With DFT-r2SCAN, we obtain for Ga3AlIn2N6 (P31m) (-1.5% uniaxial strain parallel to [1-100]) a hole effective mass (harmonic mean over directions) of 0.436 m₀, an energy relative to the unstrained structure of 2.204 meV/atom and a uniaxial stress σ (positive in tension) of -3.793 GPa.

With DFT-r2SCAN, we obtain for MgS (Fm-3m) (lattice fixed to that of MgSe) a polycrystalline shear modulus in the Voigt-Reuss-Hill approximation of 33.47 GPa, an E_VRH of 78.90 GPa, a single-crystal elastic constant C11 of 64.41 GPa, a single-crystal elastic constant C12 of 29.15 GPa and a single-crystal elastic constant C44 of 51.34 GPa.

Calculations on Li8MnZnSi3 (R3c) with DFT-PBE yield a theoretical band gap on the k-point mesh, which may exceed the true gap (0 if below 0.1 eV) of 0.00 eV.

With DFT-PBEsol, we obtain for 3C-AlN (under biaxial strain of +2% in the (111) plane, other dimensions fixed) a theoretical direct band gap of 3.619 eV. In experiments on AlN (F-43m), the smallest direct gap is 5.93 eV (film, spectroscopic ellipsometry).

With DFT-PBEsol, we obtain for Cd2Hg6S5Se3 (P3m1) an E_f of -0.27 eV/atom.

Calculations on Cd6Se5Te (Cm) ((100) in-plane biaxial strain of -1.6%) with DFT (LDA) yield an energy relative to the unstrained structure of 3.533 meV/atom and an average in-plane stress (tensile positive) of -1.153 GPa.

With rev-vdW-DF2, we obtain for WMoTe4 (Cm) ((100) in-plane biaxial strain of -1%) a unit cell dimension a of 14.37 Å, a cell parameter along the b axis of 3.521 Å, a lattice parameter c of 6.099 Å, a density of 8.591 g/cm3, a mean nearest-neighbour (NN) spacing of 2.734 Å and a minimum distance from W to its nearest neighbors of 2.733 Å.

Calculations on ZrSi3C2Ge2 (P3m1) with DFT-PBE yield a density of electronic states g(E) within roughly 0.2 eV on either side of the Fermi level of 0.328 states/eV per atom.